Calculated properties

CuMnF4 (Pmc21, orthorhombic) | r2SCAN+rVV10 | volume per atom: 10.6 Å³ per atom
FeCl3 (iron trichloride) (Cm, monoclinic) | r2SCAN+rVV10 | volume per atom: 23.5 Å³ per atom [experimental value: FeCl3 (R-3): volume = 23.12 Å³/atom (diffraction)]
V2GaN (P63/mmc) | r2SCAN | volume per atom: 11.5 Å³ per atom
Zr2AuAl6 (Cmmm, orthorhombic), ISPIN = 1 | r2SCAN | volume per atom: 18.1 Å³ per atom
Nd2MgO2Se2 (P42/nmc) | PBE | volume per atom: 21.4 Å³ per atom
post-perovskite calcium iridate, ISPIN = 1 | r2SCAN | volume per atom: 11.3 Å³ per atom [experimental value: CaIrO3 (Cmcm): volume = 11.29 Å³/atom (2 K, diffraction)]
Li2WO4 (dilithium tungstate) (C2/c, monoclinic) | r2SCAN | volume per atom: 14.1 Å³ per atom [experimental value: Li2WO4 (R-3): volume = 13.61 Å³/atom (diffraction)]
Ag3CuF5 (P4/mbm, tetragonal) | r2SCAN | volume per atom: 13.6 Å³ per atom
Cu3Se2S6 (R-3) | r2SCAN+rVV10 | volume per atom: 18.1 Å³ per atom
Co3F8 (C2/m, monoclinic) | r2SCAN+U | volume per atom: 11.9 Å³ per atom
simple hexagonal elemental phosphorus | PBE | volume per atom: 14.8 Å³ per atom [experimental value: P (Cmce): volume = 19.03 Å³/atom (293 K, diffraction)]
LaFeNi3Cu (P-6m2, hexagonal) | r2SCAN | volume per atom: 14.7 Å³ per atom
Hf4Ta2O13 (C2, monoclinic) | HSE06 | volume per atom: 10.5 Å³ per atom
ZrBr (zirconium(I) bromide) (R-3m, rhombohedral) | PBE | volume per atom: 28.3 Å³ per atom [experimental value: volume = 24.86 Å³/atom (diffraction)]
LuCuO2 (R-3m, rhombohedral) | r2SCAN | volume per atom: 14.5 Å³ per atom
Ta2CrB6 (P6/mmm, hexagonal) | r2SCAN | volume per atom: 8.8 Å³ per atom
CuRuO3 (Im-3) | r2SCAN | volume per atom: 10.0 Å³ per atom
Li2ZrBr4Cl2 (Fddd, orthorhombic) | r2SCAN | volume per atom: 26.7 Å³ per atom
InAl2P3 (P3m1, trigonal) | r2SCANh | volume per atom: 22.1 Å³ per atom
InTeF7 (P-1, triclinic) | r2SCAN+rVV10 | volume per atom: 16.6 Å³ per atom
N2O4 (dinitrogen tetraoxide) (C2/m, monoclinic), ISPIN = 1 | r2SCAN+rVV10 | volume per atom: 14.1 Å³ per atom [experimental value: N2O4 (P21/c): volume = 13.54 Å³/atom (228 K, diffraction)]
RbMnCrS2 (Cmme, orthorhombic) | r2SCAN | volume per atom: 22.2 Å³ per atom
ScNiSi2 (Cmcm, orthorhombic) | r2SCAN | volume per atom: 14.1 Å³ per atom
TiFeH4 (Cmcm, orthorhombic) | r2SCAN | volume per atom: 6.5 Å³ per atom